Li₂CaSi (P4/mmm) was studied in PBEsol+D3(BJ), where its average Fermi velocity equals 3.741 10⁵ m/s.
The (001) surface of ZrTi4N5 (I4/m) (8.6 Å film) was studied in PW91, where its electronic DOS in a window of about ±0.2 eV centered on the Fermi energy equals 0.458 states/eV per atom.
Within PET-OMat-S (machine-learned potential), TiMoSi₂ (P-6m2) is found to have a lowest zone-center optical phonon frequency (negative if imaginary) of 176.7 cm^-1.
Within PBEsol, the (010) surface of NbWSi4 (P21/m) (6.9 Å film) is found to have an electronic DOS in a window of about ±0.2 eV centered on the Fermi energy of 0.671 states/eV per atom.
Within PET-OMat-S (machine-learned potential), the (100) surface of Pd2InSb (Pmn21) (5.9 Å film) is found to have an E_surf of 0.79 J/m².
The (001) facet of insizwaite (PtBi₂) (13.4-Å-thick slab) was studied in LDA, where its E_vac − EF equals 4.18 eV.
A neutral O vacancy (site 6 of 6) in Pb3ZrTi2O9 (P4mm) (30-atom cell) was studied in vdW-DF-cx, where its calculated occupied-unoccupied gap equals 0.000 eV.
TiVO4 (Cmmm) was studied in PET-OMat-S (machine-learned potential), where its mean atomic volume equals 10.5 Å³ per atom.
Within LDA, Bi_Si in CaF2-type NiSi₂ (doped with 12.5% bismuth) is found to have a cell length a of 5.562 Å, a ⟨dNN⟩ (dopant site, 4-fold coordination) of 2.557 Å and a relative change in volume per atom of 11.71 %.
V_Pd× (site 1 of 2) in PdSeS (P2₁/c) (relative to the pure elements, supercell of 24 atoms) was studied in rVV10, where its formation energy E_f equals 1.44 eV.
the WPt₃(100) surface (I4/mmm) (7.8-Å-thick slab) was studied in PBE, where its electronic DOS in a window of about ±0.2 eV centered on the Fermi energy equals 0.641 states/eV per atom.
Within revTPSS, the Ta₂O₅(010) surface (Pmmn) (6.6-Å-thick slab) is found to have an E_vac − E_CBM of 3.66 eV. In the lab, Ta2O5 (phase not stated) shows an electron affinity of 3.3 eV.
The (100) surface of HfTi (C2) (14.4 Å film) was studied in PBEsol, where its E_surf equals 2.20 J/m².
Within PBE+D3(BJ), a 2D slab of HfSSe (P3m1) (1 layer thick) is found to have a conduction-band effective mass of 0.36 m_e.
Within PBE, a 2D slab of Sn₂SO is found to have a calculated band gap of 1.52 eV.
Within PET-OMAD-S (machine-learned potential), the WGeSi(001) surface (C2/m) (6.0-Å-thick slab) is found to have an E_surf of 1.62 J/m².
YSc₃InN₅ (Imm2) was studied in PBEsol, where its incompressibility equals 194 GPa.
A 2D slab of brucite MgH₂O₂ (P-3m1) (2-layer slab) was studied in PBEsol+D3, where its conduction-band effective mass equals 0.56 m_e.
Within revPBE+D3(BJ), AlInGa₂As₄ (Pm) is found to have a formation energy of -0.23 eV atom⁻¹.
TaMo2SnSe3S5 (P3m1) was studied in PBE+D3(BJ), where its formation energy equals -0.68 eV atom⁻¹.
Within r²SCAN, Zr_W× in ZrWC (P3m1) (periodic cell with 27 atoms) is found to have an average outward movement of the atoms coordinating the defect site of 0.069 Å and a maximum host-atom displacement of 0.069 Å.
A 2D slab of WSSe was studied in PW91 (remark: doubtful), where its VBM depth below vacuum equals 5.95 eV.
the MgCd₂ZnO₄(11-20) surface (P3m1) (5.1-Å-thick slab) was studied in LDA (remark: doubtful: it includes the strain energy of another functional's geometry), where its E_surf equals 1.23 J/m².
the cubic GeTe(100) surface (Fm-3m) (6.0-Å-thick slab) was studied in SevenNet-l3i5 (machine-learned potential) (remark: doubtful: the cells may differ in a second way, such as a distortion that only some of them made, so their differences needn't come from the stated change), where its E_surf equals 0.12 J/m².
A neutral O vacancy (4-fold site) in HfZr2TiO8 (I-42m) (24-atom cell, from the pure elements) was studied in PBEsol, where its formation energy E_f equals 5.72 eV.
Within PBE, Ru_Nb in rhombohedral perovskite KNbO₃ (1 of 7 replaced) is found to have a net spin magnetization integrated over the cell of 3.002 μ_B and a largest atomic spin magnetic moment of 1.745 μ_B.
rock salt LaSe (Fm-3m) was studied in MACE-MPA-0 (machine-learned potential), where its mean atomic volume equals 28.4 Å³ per atom. In experiments on LaSe (Fm-3m), the volume is 27.60 Å³/atom (diffraction).
A neutral Si vacancy (next to 3 Co and 6 Ti) in TiCoSi (P31m) (27-atom cell) was studied in r²SCAN, where its electronic DOS in a window of about ±0.4 eV centered on the Fermi energy equals 0.596 states/eV per atom.
Within r²SCAN, TaWS2Se2 (P-6m2) (remark: doubtful: it includes the strain energy of another functional's geometry) is found to have a formation energy of -0.91 eV atom⁻¹.
Ga_Si (site 2 of 2) in NbSiC₂ (P3m1) (doped with 12.5% gallium) was studied in LDA, where its cell length a equals 3.201 Å, its unit cell dimension c equals 10.80 Å and its relative change in volume per atom equals 1.344 %.
Within LDA (VWN), the (100) surface of Au3In (Pmmn) (4.7 Å film) (remark: doubtful: it includes the strain energy of another functional's geometry) is found to have an E_surf of 0.98 J/m².
Within r²SCAN, ZrTiNbN₃ (Imm2) is found to have a cell length a of 3.114 Å, a b of 4.421 Å, a unit cell dimension c of 9.427 Å, a density ρ of 7.012 g/cm^3, a mean NN distance of 2.174 Å and a shortest interatomic contact of 2.120 Å.